First-principles data

formula  symmetry  case  method  V/N [Å³/atom]  experiment
GdMn8Fe4  I4/mmm  -  PBE+U  13  -
Al8P7As  R3m  -  PBE  21  -
SrCaZr2O6  P4/mmm  -  PBE  14  -
delafossite CuInO₂  -  -  SevenNet-0 (machine-learned potential)  14  volume = 13.60 Å³/atom (diffraction)
MoSTe  #160  -  vdW-DF-cx  21  -
nickel silicide NiSi₂  #225  at 4 GPa  GFN1-xTB (tight binding)  14  NiSi2 (Fm-3m) at ambient pressure: volume = 13.17 Å³/atom (diffraction)
magnesium zinc oxide MgZnO₂  #123  uniaxially strained by +3% along [110]  rigid-ion Morse (force field)  9  -
HfZr2TiO8  P-42m  at 5 GPa  PBE+U  11  -
LiPS₃  #12  uniaxially strained by +1% along [010]  SevenNet-l3i5+D3(BJ) (machine-learned potential)  20  unstrained LiPS3 (C2/m): volume = 20.67 Å³/atom (diffraction)
rock-salt YAs  Fm-3m  -  LDA  23  volume = 24.21 Å³/atom (diffraction)
GaAlAsSb  R3m  -3% biaxial strain in the (0001) plane  PET-MAD-S 1.6 (machine-learned potential)  25  -
Sn₆S₅Se  #38  at 0.5 GPa  PET-OMAD-S (machine-learned potential)  23  -
B2 WMo  -  uniaxially strained by -3% along [111]  PBE  16  -
Ta3WC4  C2/m  +1.5% biaxial strain in the (001) plane  PBE  11  -
hexagonal CuSe  -  -  PBEsol  19  volume = 19.31 Å³/atom (diffraction)
nickel germanide Ni₂Ge  #194  at 9 GPa  vdW-DF  12  -
tantalum niobium nitride Ta₅NbN₆  #8  uniaxially strained by -2% along [010]  PBE  11  -
Ta-Ru compound TaRu₃  #221  -  r2SCAN  15  -
tin silicide SnSi₃  #156  at 1 GPa  PBEsol  23  -
platinum cobalt silicide PtCo₅Si₃  #38  -  PET-OMat-S (machine-learned potential)  12  -
lithium oxide Li₂O  #224  -  PBEsol  12  Li2O (Fm-3m): volume = 8.18 Å³/atom (diffraction)
LiAg2H6  P321  -3% biaxial strain in the (10-10) plane  PBEsol  9  -
A-La₂O₃  -  -1.5% biaxial strain parallel to (112̄0)  PBE  17  unstrained La2O3 (Ia-3): volume = 18.62 Å³/atom (diffraction)
rock-salt InN  -  -  PBE  13  InN (P63mc): volume = 15.39 Å³/atom (diffraction)